Li2CuVSe4 (P-42m, #111); r2SCAN meta-GGA; volume 26 Å³/atom
SnTa2O6 (Cm); HSEsol; volume 14 Å³/atom [observed: SnTa2O6 (Cc): volume 12.85 Å³/atom (diffraction)]